First-principles data

Calculations on Fe₂Te₂Y₅ (No. 63) with r2SCAN meta-GGA yield a modulus of rigidity of 35 GPa and a Young's modulus of 89 GPa. In the lab, Ti2AlN (P63/mmc) shows a shear modulus of 112 GPa (ultrasonic pulse echo) and a Young's modulus of 286 GPa (MAX phase, hexagonal). Calculations on Ti2AlN (P63/mmc) with r2SCAN+rVV10 yield a modulus of rigidity of 132 GPa and a Young's modulus of 315 GPa. With r2SCAN meta-GGA, we obtain for LiPdSn₂ (No. 160) a modulus of rigidity of 24 GPa and a Young's modulus of 63 GPa. With r2SCAN meta-GGA, we obtain for O₆PbTeV (No. 163) a modulus of rigidity of 45 GPa and a Young's modulus of 117 GPa. Calculations on double perovskite La₂MgMnO₆ with r2SCAN+U yield a modulus of rigidity of 90 GPa and a Young's modulus of 227 GPa. With r2SCAN meta-GGA, we obtain for GeNi₆Ti (No. 123) a modulus of rigidity of 100 GPa and a Young's modulus of 260 GPa. Calculations on FeGeNb (No. 189) with r2SCAN meta-GGA yield a modulus of rigidity of 86 GPa and a Young's modulus of 221 GPa. Calculations on Ga₃Ir₂Sr (No. 191) with r2SCAN meta-GGA yield a modulus of rigidity of 44 GPa and a Young's modulus of 118 GPa. Calculations on wollastonite (CaSiO3) (P-1) with r2SCAN meta-GGA yield a modulus of rigidity of 51 GPa and a Young's modulus of 131 GPa. Calculations on Nd2Tc2O7 (Fd-3m) with r2SCAN meta-GGA yield a modulus of rigidity of 94 GPa and a Young's modulus of 244 GPa. Calculations on GeOZr₃ (No. 63) with r2SCAN+rVV10 yield a modulus of rigidity of 85 GPa and a Young's modulus of 217 GPa. Calculations on AgLa₃S₇Sn (No. 173) with r2SCAN+rVV10 yield a modulus of rigidity of 32 GPa and a Young's modulus of 82 GPa. With r2SCAN meta-GGA, we obtain for AgCs (No. 221) a modulus of rigidity of 6 GPa and a Young's modulus of 14 GPa. Calculations on Ge₄Sc₂Ti₃ (No. 14) with r2SCAN meta-GGA yield a modulus of rigidity of 78 GPa and a Young's modulus of 191 GPa. With r2SCAN+rVV10, we obtain for AgCaMg (No. 62) a modulus of rigidity of 17 GPa and a Young's modulus of 46 GPa. With r2SCAN meta-GGA, we obtain for Si₃Y (No. 63) a modulus of rigidity of 65 GPa and a Young's modulus of 158 GPa. Calculations on Pt₃Sb₂ (No. 72) with r2SCAN+rVV10 yield a modulus of rigidity of 27 GPa and a Young's modulus of 76 GPa. With r2SCAN meta-GGA, we obtain for Zr8O3N2 (R-3m) a modulus of rigidity of 56 GPa and a Young's modulus of 152 GPa. Calculations on AgBiP₂Se₆ (No. 148) with r2SCAN+rVV10 yield a modulus of rigidity of 13 GPa and a Young's modulus of 33 GPa. Calculations on InSb₃Te₆ (No. 160) with r2SCAN+rVV10 yield a modulus of rigidity of 13 GPa and a Young's modulus of 34 GPa. With r2SCAN meta-GGA, we obtain for ZrMnSi (Pnma) a modulus of rigidity of 99 GPa and a Young's modulus of 236 GPa. Calculations on Al₄CoFe₂ (No. 12) with r2SCAN meta-GGA yield a modulus of rigidity of 73 GPa and a Young's modulus of 182 GPa. Calculations on Hf2PSe2 (R-3m) with r2SCAN+rVV10 yield a modulus of rigidity of 33 GPa and a Young's modulus of 82 GPa. With r2SCAN+rVV10, we obtain for In₂S₄Sr (No. 62) a modulus of rigidity of 35 GPa and a Young's modulus of 90 GPa. With r2SCAN meta-GGA, we obtain for SnNb2O6 (C2/c) a modulus of rigidity of 59 GPa and a Young's modulus of 150 GPa. Calculations on CuPt-ordered AsIn₂Sb (No. 160) with r2SCAN+rVV10 yield a modulus of rigidity of 24 GPa and a Young's modulus of 63 GPa. Calculations on BeRu₂Si (No. 225) with r2SCAN meta-GGA yield a modulus of rigidity of 138 GPa and a Young's modulus of 353 GPa. In the lab, AlB2Fe2 (Cmmm) shows a shear modulus of 107.7 GPa (298 K, mechanical resonance) and a Young's modulus of 264.5 GPa (298 K, mechanical resonance). With r2SCAN meta-GGA, we obtain for AlB₂Fe₂ MAB phase a modulus of rigidity of 157 GPa and a Young's modulus of 383 GPa. With r2SCAN+rVV10, we obtain for O₁₀Sc₂Se₂Te (No. 14) a modulus of rigidity of 29 GPa and a Young's modulus of 71 GPa. With r2SCAN meta-GGA, we obtain for Zr4InC3 (P63/mmc) a modulus of rigidity of 115 GPa and a Young's modulus of 279 GPa. With r2SCAN+rVV10, we obtain for NSiTi₃ (No. 63) a modulus of rigidity of 121 GPa and a Young's modulus of 300 GPa. Calculations on CuNiO2 (C2/m) with r2SCAN+U yield a modulus of rigidity of 70 GPa and a Young's modulus of 185 GPa.